C10H4F2O2Te (Pnma) by r2SCANh → theoretical smallest direct gap 3.653 eV
trigonal IrSeF (No. 156) by r2SCAN+rVV10 → volume 17 Å³ per atom
trigonal AuCuBr6 (No. 143) by GGA-PBEsol → theoretical band gap 0.0 eV
TiRuAl (Amm2) by SCAN → theoretical band gap 0.0 eV
Be4FeGe (F-43m), on the lattice of Be4FeSi by LAK → theoretical band gap 0.2 eV
monoclinic Fe3Ni7 (No. 12) by HSE03 → magnetic moment 1.5 μB per atom; vs experiment: Fe0.3Ni0.7 (alloy, Fm-3m): saturation moment per atom = 1.26 μB (magnetisation)
rhombohedral TlSnBi (No. 160) by RPA@r2SCAN (remark: doubtful: it includes the strain energy of another functional's geometry) → formation energy 0.1 eV per atom
tetragonal CaAuGa6 (No. 123) by MACE-MPA-0 (machine-learned potential) → lowest optical phonon at the zone centre (negative if imaginary) 36.51 cm⁻¹